Compound & Symmetry & Case & expt. & Theory & Remark & Result \\
\hline
tin zirconium oxide SnZr$_3$O$_8$ & Amm2 & - & - & DFT (PBEsol) & - & volume 11.2 Å³/atom \\
HfTi$_2$SiO$_8$ & Pm & - & - & rSCAN & - & hole mass (harmonic mean over directions) 1.875 m_e \\
Ga2TeSe & P-6m2 & -1.6% uniaxial strain along [11-20] & - & SevenNet-0+D3(BJ) (machine-learned potential) & - & volume 27.0 Å³/atom \\
CaCO3 & Pnma & on the lattice of PbCO3 & - & DFT (PBEsol) & - & mean distance to the nearest neighbour 1.527 Å; mean distance from the Ca site to its 12 nearest neighbours 2.790 Å \\
intermetallic ZrCo$_2$ & Fd-3m & (001) plane strained biaxially by +1.5% & unstrained ZrCo2 (Fd-3m): volume 13.89 Å³/atom (diffraction) & PET-OMat-S (machine-learned potential) & - & volume 13.9 Å³/atom \\
hafnium titanium tin sulfide Hf$_4$TiSnS$_{12}$ & - & two-dimensional crystal & - & HSEsol & - & calculated smallest direct gap 1.258 eV \\
GaAlNAs & P3m1 & same cell size and shape as GaAlNP & - & DFT (PBEsol) & doubtful: differences from other cells or methods may come from unequal k-meshes, smearings or other settings & lowest optical phonon at the zone centre (negative if imaginary) 74.51 cm⁻¹ \\
KNaMg2As2 & P4mm & - & - & DFT (PBEsol) & - & volume 24.7 Å³/atom \\